Sb$_{2}$SeTe$_{2}$ in R3m, 2D sheet, 1 ML by PET-OMat-S (machine-learned potential) (remark: doubtful: it includes the strain energy of another functional's geometry) -> formation energy per atom -0.15 eV atom⁻¹
CuAl$_{2}$S$_{4}$ in R3m, 2D sheet, 2 layers thick by vdW-DF-cx -> cleaving energy 0.86 J/m2
RuCuAl$_{4}$(101) slab in P4/mmm, d$_{slab}$ = 13.4 Å by LDA (remark: doubtful) -> average DOS within approximately ±0.2 eV of the Fermi level 0.425 states/eV per atom
W$_{4}$Re in C2/m by PET-MAD-S 1.6 (machine-learned potential) -> V/N 15.7 Å³/atom
Ge$_{2}$SiN$_{4}$(010) slab in P2$_{1}$/m, d$_{slab}$ = 6.1 Å by PBE -> nearest-neighbor distance averaged over all atoms 1.735 Å, slab thickness between the outermost nuclei 5.111 Å, min. internuclear distance 1.632 Å
Mg$_{2}$ZnO$_{3}$ in P$\bar{3}$m1, Vac$_{\mathrm{Mg}}^{×}$ (site 1 of 3), 48-atom cell, chemical potentials of the pure elements by r²SCAN -> formation enthalpy 8.95 eV
VSi$_{2}$ in P3$_{1}$12, Zn$_{\mathrm{Si}}$, 1 out of 18 by MACE-MPA-0 (machine-learned potential) -> ΔE$_{sub}$ 1.17 eV
MoAlB MAB phase by PBEsol -> formation energy per atom -0.49 eV atom⁻¹ [observed: formation enthalpy = -132 kJ/mol (layered orthorhombic MoAlB, ceramic, 298 K, thermal analysis and calorimetry with literature data for MoB and Al)]